Computed values

At the PBE+U level, GdFe6Ag2Sn4 (P6/mmm, No. 191) shows a magnetic moment of 0.46 μB/atom.
According to PET-OMat-S (machine-learned potential), NbWAl10 (R-3, No. 148) (uniaxial strain ∥ [0001]: -1%) has a volume of 15.8 Å³/atom.
According to DFT-PBEsol, AlN (aluminium nitride) (F-43m, No. 216) (remark: without LO-TO splitting) has a highest zone-center phonon of 651 cm-1. In experiments on AlN (F-43m), the highest zone-centre phonon is 646 cm⁻¹ (film, infrared spectroscopic ellipsometry).
At the PBE+D3(BJ) level, TiSnS2Se2 (P2/m, No. 10) shows a volume of 21.9 Å³/atom.
At the DFT-r2SCAN level, TaSi3C2Ge2 (P3m1, No. 156) (remark: doubtful: it includes the strain energy of another functional's geometry) shows a formation energy of 0.18 eV/atom.
According to r²SCAN+D3(BJ), an ultrathin sheet of ZnCl2 (zinc(II) chloride) (biaxially strained in plane by +1%) has an energy relative to the unstrained cell of 0.582 meV/atom and a mean in-plane stress, positive in tension of 0.643 N/m.
At the MS2 level, B2NSb (P-6m2, No. 187) (remark: doubtful: it includes the strain energy of another functional's geometry) shows a formation energy of 1.70 eV/atom.
According to PBE+U, FeCo4O5 (P-1) has a magnetic moment of 0.00 μB/atom.